With GFN1-xTB (tight binding), we obtain for monoclinic Sn2Ge2CSi7 (Cm) a volume per atom of 21.4 Å³ per atom.
With PET-OMat-S (machine-learned potential), we obtain for tetragonal GaAlP2 (P-4m2) a volume per atom of 20.9 Å³ per atom.
Calculations on orthorhombic Ag2GeO3 (Pmmn) with r²SCAN yield a volume per atom of 13.7 Å³ per atom.
With PBE, we obtain for orthorhombic PtPdGeSi (Pmn21) a volume per atom of 15.9 Å³ per atom.
With LDA, we obtain for monoclinic Mg3Al4 (C2/m) a volume per atom of 18.1 Å³ per atom.
Calculations on rhombohedral MgCdSnGeO6 (R3) with SevenNet-0+D3(BJ) (machine-learned potential) yield a volume per atom of 11.5 Å³ per atom.
With non-SCC DFTB (tight binding), we obtain for rhombohedral SiC (R-3m) a volume per atom of 11.0 Å³ per atom. In the lab, SiC (R3m) shows a volume of 10.33 Å³/atom (diffraction).
Calculations on rutile ZnF2 with r²SCAN yield a volume per atom of 11.6 Å³ per atom. When it is measured, the volume is 11.55 Å³/atom (diffraction).